HSE run on B4 MgS finished: volume per atom = 22.6 Å3/atom [experimental value: MgS (Fm-3m): volume 17.61 Å³/atom (diffraction)]
TPSSh run on Sb2SSe2 in Cc finished: calculated energy gap = 1.13 eV [experimental value: Sb2SSe2 (alloy, Pnma): band gap 1.25 eV (nanostructure, optical absorption)]
EAM (force field) run on FePtCuNi2 in Pm, Pm order with 47% unlike pairs finished: volume per atom = 11.9 Å3/atom
GGA-PBEsol run on Ti2FeCo2 in Immm, +1% uniaxial strain along [001] finished: N(E) within ~0.2 eV of E_F = 1.253 states/eV per atom, spin polarization near the Fermi level = -17.11 %, maximum site-projected spin moment = 1.509 μ_B, strain energy per atom = 0.552 meV atom⁻¹, uniaxial tensile stress (negative in compression) = 1.383 GPa
HSE run on monoclinic Pd₃AuZn in C2/c finished: volume per atom = 15.3 Å3/atom
GGA-PBEsol run on Pb2STe in R3m, +1% biaxial strain in the (0001) plane (remark: doubtful) finished: effective mass of electrons = 0.13 m_0
MS0 run on Ca4GaTaO8 in Cmmm (remark: doubtful) finished: effective mass of electrons = 1.35 m_0
vdW-DF2 run on triclinic Pd₂Si₅GeP₄ in P1, uniaxially strained by -4.5% along [010], zero transverse strain finished: calculated minimum direct band gap = 0.963 eV
HSE run on Hf3Fe4Sn in R-3m finished: effective mass of electrons = 0.52 m_0
GGA-PBEsol run on tetragonal ordered Ta₀.₅Nb₀.₅Mo₄ in P4/m finished: calculated energy gap = 0.00 eV
HSE run on tetragonal Cd₂SeO in P4̄m2 finished: effective mass of electrons = 0.10 m_0
GGA-PBEsol run on orthorhombic TiFePb in Cmcm finished: N(E) within ~0.4 eV of E_F = 1.108 states/eV per atom, maximum site-projected spin moment = 1.448 μ_B